r2SCAN run on Al1 As1 C2 Ti4 in P-6m2, hexagonal, silicon on the aluminum site (Si(Al)), site fraction 1/4 finished: substitution energy E_sub = -0.28 eV
LDA run on Ge1 S1 Se1 in P3m1, trigonal, sheet, 4 monolayers finished: cleaving energy = 0.20 J/m2
PBE run on Au1 Pd1 Sn8 in C2, monoclinic, bismuth on the tin site (Bi(Sn)) (site 2 of 2), site fraction 1/24 (remark: doubtful: it includes the strain energy of another functional's geometry) finished: substitution energy E_sub = 0.20 eV
HSEsol run on Ruddlesden–Popper Ba3Zr2O7, neutral oxygen monovacancy (V(O)) (site 2 of 3), 24-atom simulation cell finished: calculated maximum gap around the Fermi energy = 2.942 eV, calculated gap between the highest occupied and lowest unoccupied levels = 0.000 eV
HSE06@PBE run on Ge1 Te4 Zr1 in Cmc2_1, orthorhombic, (110)-oriented surface, 3.8 Å thin film finished: calculated minimum direct band gap = 1.855 eV
PBEsol run on ZrTiSi4 in Amm2, (010) surface, 7.2 Å film finished: avg. NN distance rNN = 2.491 Å, slab thickness d between the centres of the outermost atoms = 5.937 Å, shortest interatomic distance = 2.377 Å
optB88-vdW run on MoSeTe in Pm, sheet, 1 layer finished: valence band maximum below the vacuum level = 5.09 eV
HSE06@PBE run on S2 Sn1 in Fd-3m, cubic, (001)-oriented surface, 5.3 Å thin film finished: calculated E_gap = 2.22 eV [measured: S2 Sn1 (P-3m1): band gap = 2.22 eV (single crystal, n-type, grown by chlorine vapor transport)]
PBEsol run on wurtzite CdS finished: mean atomic volume = 24.7 Å^3/atom [measured: volume = 25.12 Å³/atom (diffraction)]
optB88-vdW run on As2 B5 N3 in R3m, rhombohedral (remark: doubtful: it includes the strain energy of another functional's geometry) finished: E_f = -0.12 eV/atom
r2SCAN run on R-phase BiFeO3 finished: maximum spin magnetic moment on a single atom = 3.747 μB [measured: ordered moment = 4.11 μB (rhombohedrally distorted perovskite, single crystal, for Fe)]
PBEsol run on gupeiite (Fe3Si), (110)-oriented surface, 3.9 Å thin film finished: avg. NN distance rNN = 2.384 Å, slab thickness d between the centres of the outermost atoms = 2.220 Å, shortest interatomic distance = 2.382 Å
r2SCAN run on Ga3Al3As2Sb4 in P1 finished: lattice parameter along the a axis = 4.225 Å, b lattice parameter = 6.970 Å, lattice parameter c = 11.16 Å
LDA run on CsFe2As2 in I4/mmm finished: N(E) within ~0.2 eV of EF = 0.872 states/eV per atom, DOS spin polarization near EF = -68.40 %, maximum spin magnetic moment on a single atom = 0.954 μB
SevenNet-0 (machine-learned potential) run on Re1 S1 Te1 in F-43m, cubic, (001)-oriented surface, 5.1 Å thin film finished: specific surface energy = 0.26 J/m2
PBE run on Al3 As3 Ga1 P1 in Cm, monoclinic finished: mean atomic volume = 22.9 Å^3/atom
r2SCAN run on Al4 B2 O1 in Cm, monoclinic finished: calculated E_gap = 0.00 eV
HSE06@PBE run on Al4 In4 S3 Se3 Te2 in P3m1, trigonal finished: calculated E_gap = 0.74 eV
PBE run on Cd3 Mg3 S3 Se1 Te2 in P31m, trigonal finished: E_f = -0.83 eV/atom
PBE+D4 run on HgZnSe2 in P63mc (remark: doubtful: it includes the strain energy of another functional's geometry) finished: E_f = -0.38 eV/atom
PBEsol run on zinc-blende GaAs in F-43m, cubic, (110)-oriented surface, 18.3 Å thin film finished: valence band maximum below the vacuum level = 4.91 eV [measured: ionisation energy = 5.4 eV (single crystal, (110) face, cleaved surface, photoelectric yield spectra)]
r2SCAN run on InAlN2 in R3m finished: mean atomic volume = 12.9 Å^3/atom
PBE run on Cd1 Mg1 O4 Zn2 in Amm2, orthorhombic, (010)-oriented surface, 8.0 Å thin film finished: work function = 4.99 eV
AM05+U run on Mo3 N4 Ta3 in P4mm, tetragonal finished: N(E) within ~0.4 eV of EF = 0.312 states/eV per atom
PBE run on O6 Si2 Sn1 in C2/c, monoclinic, (001)-oriented surface, 10.2 Å thin film finished: avg. NN distance rNN = 1.702 Å, slab thickness d between the centres of the outermost atoms = 9.753 Å, shortest interatomic distance = 1.622 Å
PBEsol run on Al2 As5 Ga1 In2 in Cm, monoclinic, neutral arsenic interstitial (As(i)), 30-atom simulation cell finished: maximum host-atom displacement Δr_max = 1.309 Å
LDA run on ZrN in P63/mmc, (10-10) surface, 5.5 Å film finished: work function = 3.66 eV [measured: ZrN (Fm-3m): work function = 3.9 eV]
PBE run on Cd2 I1 P1 in R3m, rhombohedral, (11-20)-oriented surface, 8.7 Å thin film finished: calculated minimum direct band gap = 1.444 eV
vdW-DF-cx run on Al1 C1 Nb1 Si1 in R3m, rhombohedral, neutral aluminum-on-silicon antisite (Al(Si)), 28-atom simulation cell, with respect to the elemental phases (remark: doubtful: it includes the strain energy of another functional's geometry) finished: E_f = 0.13 eV
PBE run on B2 LaHg, sodium on the lanthanum site (Na(La)), site fraction 1/16 (remark: doubtful) finished: N(E) within ~0.4 eV of EF = 1.085 states/eV per atom
PBEsol run on Na3PS4 in I-43m, (001) surface, 13.8 Å film finished: avg. NN distance rNN = 2.341 Å, slab thickness d between the centres of the outermost atoms = 12.90 Å, shortest interatomic distance = 2.045 Å
PBEsol run on C1 Ta1, (11-20) film, thickness of about 11 Å, with substitution of the outermost C by P finished: N(E) within ~0.2 eV of EF = 0.730 states/eV per atom